Computed values

Task: estimate the LAK result for monoclinic Al₆NbTi (space group C2/m) (at p = 8 GPa).
Answer: density of states within about 0.2 eV of the Fermi level 0.285 states/eV per atom

Task: estimate the GGA-PBE result for a 2D slab of SnO (+4% uniaxial strain along the shortest lattice vector, other dimensions fixed).
Answer: energy relative to the unstrained cell 5.913 meV/atom and uniaxial stress, positive in tension 1.180 N/m

Q: What does MACE-MPA-0 (machine-learned potential) give for rhombohedral GaInSe₃ (space group R32)?
A: The formation energy is -0.4 eV per atom.

Task: estimate the rVV10 result for VP2 (space group C2/m) (remark: doubtful: it includes the strain energy of another functional's geometry).
Answer: formation energy -0.5 eV per atom

Q: What does GGA-PBEsol give for monoclinic HgCs₂Cl₄ (space group P2₁) ((010) plane strained biaxially by +1.6%, remaining dimensions unchanged)?
A: The mean electron effective mass is 0.65 electron masses.

Q: What does optB88-vdW give for SrC₂-II (under uniaxial strain of -1% in the [001] direction)?
A: The volume is 19 Å³ per atom.
In the lab, unstrained SrC2 (C2/c) shows a volume of 19.25 Å³/atom (diffraction).

Task: estimate the HSE06@PBE result for monoclinic TlNaSb₂Se₄ (space group C2/m) (under uniaxial strain of +2% in the [001] direction).
Answer: calculated band gap 0.4 eV

Task: estimate the r2SCAN meta-GGA result for monoclinic CrCu₂O₄ (space group C2/c).
Answer: net magnetic moment 0.3 μB per atom

Task: estimate the DFT-LDA result for MgScGaO4 (space group R3m) (+4.5% uniaxial strain along [0001]).
Answer: mean electron effective mass 0.39 electron masses

Task: estimate the GGA-PBEsol result for tetragonal NbK₃O₈ (space group I4̄2m).
Answer: lowest optical phonon at the zone centre (negative if imaginary) 27.13 cm⁻¹, mean electronic relative permittivity 2.810, long-wavelength refractive index (mean over directions) 1.676 and birefringence (extraordinary less ordinary index) -0.004

Q: What does TASK give for wurtzite GaP (space group P6₃mc) (remark: doubtful)?
A: The mean electron effective mass is 0.32 electron masses.
In experiments on GaP (F-43m), the electron mass is 0.35 m_e (298 K).

Q: What does GGA-PBEsol give for orthorhombic Sn₂Cu₂AuAg₃ (space group Amm2) (at p = 15 GPa)?
A: The volume is 15 Å³ per atom.

Q: What does MACE-MPA-0 (machine-learned potential) give for BaPbZr2O6 (space group I-42m)?
A: The volume is 15 Å³ per atom.

Task: estimate the GGA-PBE result for PtNiSi (space group F-43m) (at 5 GPa).
Answer: lattice constant a 5.566 Å, density 10.86 g/cm³, mean distance to the nearest neighbour 2.410 Å, shortest distance from Si to its first shell of neighbours 2.410 Å, longest distance from Si to its first shell of neighbours 2.410 Å and change in volume -2.683 %

Task: estimate the PET-OMat-S (machine-learned potential) result for monoclinic Al₃PAsSb (space group Cm) (in the unit cell of Ga₃PAsSb) (remark: without LO-TO splitting).
Answer: highest zone-center phonon frequency 402 cm⁻¹

Q: What does GGA-PBEsol give for α-quartz GeO₂ (space group P3₂21) (under uniaxial strain of -0.75% in the [11̄00] direction)?
A: The energy relative to the unstrained cell is 0.201 meV/atom and the uniaxial stress, positive in tension is -0.353 GPa.

Task: estimate the DFT-LDA result for orthorhombic Ge₂BiGa₃Se₈ (space group C222).
Answer: volume 23 Å³ per atom

Q: What does PET-OMat-S (machine-learned potential) give for monoclinic Pd₂CoRuSi₈ (space group P2/m) (remark: doubtful: it relaxed to a cell whose proportions differ from the given one's by over 8%)?
A: The lowest optical phonon at the zone centre (negative if imaginary) is 62.39 cm⁻¹.

Q: What does GW (G0W0 from PBE) give for 2H-WSe₂ ((0001) plane strained biaxially by +2%, remaining dimensions unchanged)?
A: The calculated band gap is 1.2 eV.
In experiments on WSe2 (P63/mmc), the band gap is 1.2 eV (n-type).

Task: estimate the GGA-PBE result for monoclinic ordered MgS₀.₅Se₀.₅ (space group Cm).
Answer: volume 25 Å³ per atom

Task: estimate the GGA-PBE result for Ba2BiTaO6 (space group Pmm2).
Answer: calculated smallest direct gap 2.357 eV
As measured, Ba2BiTaO6 (R-3) has a band gap of 3.2 eV (film, 40 nm, optical absorption).

Q: What does GGA-PBEsol give for monoclinic ordered Zr₀.₅Ti₀.₅Si₂ (space group C2/m)?
A: The density of states within about 0.4 eV of the Fermi level is 0.289 states/eV per atom.

Q: What does GGA-PBEsol give for monoclinic SnHfMg₄O₈ (space group P2/m)?
A: The volume is 11 Å³ per atom.

Task: estimate the GGA-PBEsol result for a 2D slab of MoTe₂.
Answer: work function 4.6 eV